First-principles data

* GeBi₃SbSe₇ in #156: DFT-r2SCAN conduction-band effective mass 0.18 m_e
* CuPt-ordered AlGaAs2 in R3m: MACE-MPA-0 (machine-learned potential) total energy with respect to the P-4m2-ordered phase 0.645 meV/atom
* TaMoC₂ in #12: DFT (LDA) (remark: doubtful: it includes the strain energy of another functional's geometry) ΔEf -0.3 eV/atom
* Fe₅Co₂Pt₂Ni in #123, +2% uniaxial strain along [110], other dimensions held: DFT-PBEsol (remark: doubtful) strain energy 4.272 meV/atom
* CsPbF₃ in #38: DFT-PBEsol (remark: doubtful: it includes the strain energy of another functional's geometry) ΔEf -2.5 eV/atom
* BaNi2PAs in P4mm, -1.6% uniaxial strain along [110]: DFT-PBE average transverse strain 0.636 %
* InB₇N₈ in #35: DFT (LDA) conduction-band effective mass 0.72 m_e
* YSc in P-6m2, -0.75% uniaxial strain along [0001]: DFT-PBE calculated Eg 0.0 eV
* ThSi₂ in #225: r2SCAN+SOC atomic volume 26 Å3/atom [lab value: ThSi2 (P6/mmm): volume 19.35 Å³/atom (diffraction)]
* rock-salt NaCl: SCAN atomic volume 21 Å3/atom [lab value: volume 22.42 Å³/atom (295 K, diffraction)]
* Pr₂O₃ in #191: DFT (LDA) maximum local spin moment 1.860 Bohr magnetons
* ErScC₄ in #47: PET-OMat-S (machine-learned potential) atomic volume 10 Å3/atom
* Na₂MnFeF₆ in #12: DFT-PBE (remark: not the ground state; without LO-TO splitting) highest-frequency Γ mode without LO–TO splitting 417 cm⁻¹
* WO2F2 in Pmc21, -2% biaxial strain in the (100) plane: DFT (LDA) atomic volume 18 Å3/atom
* Cr3FeSi4 in R3, +3.6% biaxial strain in the (0001) plane: RPBE total magnetic moment per atom 0.4 μB/atom
* ordered Cd₀.₂Hg₀.₈S in #44: SevenNet-l3i5 (machine-learned potential) compression modulus 50 GPa
* rock-salt PbTe: DFT (LDA) (remark: without LO-TO splitting) highest-frequency Γ mode without LO–TO splitting 25 cm⁻¹ [lab value: highest zone-centre phonon 18 cm⁻¹ (rock salt, 5 K, optical spectroscopy)]
* HfSiO₄ in #187: DFT-PBEsol (remark: without LO-TO splitting) highest-frequency Γ mode without LO–TO splitting 1176 cm⁻¹ [lab value: HfSiO4 (I41/amd): highest zone-centre phonon 1018 cm⁻¹ (Raman spectroscopy)]
* Bi2S3 in R-3m: DFT-r2SCAN DOS within ~0.2 eV of EF 0.178 states/eV per atom
* Cd₂CuO₃ in #71, +1% biaxial strain in the (100) plane, other dimensions held: DFT-PBE DOS within ~0.2 eV of EF 0.140 states/eV per atom
* TiSnS₄ in #164, +2.4% biaxial strain in the (0001) plane: PET-MAD-S 1.6+D3(BJ) (machine-learned potential) atomic volume 22 Å3/atom
* Ag₂Au₇Sn₂Bi in #156: PW91 DOS within ~0.4 eV of EF 0.275 states/eV per atom
* YAlN2 in P4/mmm: GW (G0W0 from PBE) calculated Eg 0.9 eV
* ZrSnS₃Se in #156, -3.6% biaxial strain in the (0001) plane, other dimensions held: DFT-HSE06 (remark: doubtful: the step to a band edge, which was taken from another method's bands, may not hold here) calculated smallest direct gap 1.798 eV